DFT results

According to r2SCAN meta-GGA, Cd₂Zr₃O₈ (C2/m, No. 12) (+1% biaxial strain in the (010) plane) has a mean atomic volume of 14 Å^3/atom. According to SevenNet-0 (machine-learned potential), NaScBi₂O₆ (R3, No. 146) has a mean atomic volume of 15 Å^3/atom. At the HSE06 hybrid DFT level, Ca₇Bi₃O₂ (I4/mmm, No. 139) (+1.6% biaxial strain in the (001) plane) shows a mean atomic volume of 26 Å^3/atom. At the DFT (PBEsol) level, Sc₄CoRu₃C₈ (I-42m, No. 121) (at 6 GPa) shows a mean atomic volume of 11 Å^3/atom. According to PET-MAD-S 1.6 (machine-learned potential), WAlO₄ (Pmmm, No. 47) has a mean atomic volume of 10 Å^3/atom. Measurements on WAlO4 (C2/m) find a volume of 9.78 Å³/atom (diffraction). At the r2SCAN+rVV10 level, MnGeSe4 (C2/m) shows a mean atomic volume of 22 Å^3/atom. At the HSE06 hybrid DFT level, Cd3GeS3Te (Amm2) (-1.5% biaxial strain in the (001) plane) shows a mean atomic volume of 26 Å^3/atom. According to DFT-LDA, γ-PdCl2 (P21/c) has a mean atomic volume of 20 Å^3/atom. As measured, PdCl2 (Pnnm) has a volume of 23.33 Å³/atom (diffraction). According to MACE-MPA-0 (machine-learned potential), Co₃Ni₂Cu₂ (C2/m, No. 12) has a mean atomic volume of 11 Å^3/atom. At the DFT (PBEsol) level, Ge₃Se₄ (Pbam, No. 55) shows a mean atomic volume of 22 Å^3/atom. At the r2SCAN-L level, HfCuSi (P63/mmc) shows a mean atomic volume of 15 Å^3/atom. At the rigid-ion Morse (force field) level, Mg₄Zn₃O₇ (R-3m, No. 166) (R-3m order with 43% unlike pairs) shows a mean atomic volume of 9 Å^3/atom. At the GFN1-xTB (tight binding) level, Mo₂S₃ (P2₁/m, No. 11) (+2.25% biaxial strain in the (001) plane) (remark: doubtful: it relaxed to a cell whose proportions differ from the given one's by over 8%) shows a mean atomic volume of 19 Å^3/atom. As measured, unstrained Mo2S3 (P21/m) has a volume of 16.48 Å³/atom (diffraction). At the DFT (PBEsol) level, Mg₂TiO₄ (Imma, No. 74) (at 16 GPa) shows a mean atomic volume of 10 Å^3/atom. According to r2SCAN meta-GGA, ordered Cu₂Zn₀.₅Hg₀.₅SnSe₃Te (Cm, No. 8) (-1.5% uniaxial strain along [010]) has a mean atomic volume of 25 Å^3/atom. According to r2SCAN meta-GGA, Ba2HgMoO6 (Fm-3m) has a mean atomic volume of 15 Å^3/atom.